HfPbSi$_3$O$_9$ (P-6c2) / PBEsol / electron effective mass: 1.59 m_0
O3-type NaCrS2 (R-3m) / LDA / hole effective mass (harmonic mean over directions): 1.869 m_0 / largest on-site spin moment: 2.808 Bohr magnetons; vs observed: ordered moment 3 μB (O3-type layered, rhombohedral, for Cr, quoted experimental value)
SnGeSi2O8 (C2) / PBEsol / hole effective mass (harmonic mean over directions): 3.518 m_0
Sn2Si4C3Ge3 (P3m1), +1.6% uniaxial strain along [1-100] / PBE / density of states within about 0.4 eV of the Fermi energy: 0.171 states/eV per atom
PbHg$_2$P$_2$ (Cmcm) / PBE (remark: doubtful: it includes the strain energy of another functional's geometry) / E$_{form}$: 0.12 eV atom⁻¹
HfSnO4 (Cmmm), -2.25% biaxial strain in the (001) plane / LDA / cell volume per atom: 11.8 Å³ per atom
LaBi3O8 (Cm) / PBEsol (remark: doubtful) / hole effective mass (harmonic mean over directions): 2.615 m_0
B$_2$NSb (P3m1) / r²SCAN / calculated band-gap energy: 0.00 eV